Computed values

cubic MgMo₅Se₈ [F4̄3m]
functional: DFT (LDA)
average volume per atom: 20.6 Å3/atom

orthorhombic CV₂ [Pbcn]
functional: MACE-MPA-0 (machine-learned potential)
average volume per atom: 10.9 Å3/atom
measured: volume 10.99 Å³/atom (diffraction)

tetragonal HfPdMn [I4mm]
functional: DFT-PBEsol
remark: not the ground state
average volume per atom: 16.1 Å3/atom

tetragonal CBr₄ [I4̄2m]
functional: r2SCAN+D3(BJ)
average volume per atom: 29.8 Å3/atom
measured: CBr4 (C2/c): volume 31.88 Å³/atom (diffraction)

Hf3PtS4Te4 [P2/m]
functional: rev-vdW-DF2
average volume per atom: 25.7 Å3/atom

OsFeP2 [P21/m]
functional: PET-OMat-S (machine-learned potential)
average volume per atom: 12.7 Å3/atom

ZrTiCu [P4/nmm]
functional: DFT-PBEsol
average volume per atom: 16.7 Å3/atom

Na2TlCl5 [I4mm]
functional: DFT-HSE06
remark: doubtful: two programs disagree under PBEsol
average volume per atom: 42.8 Å3/atom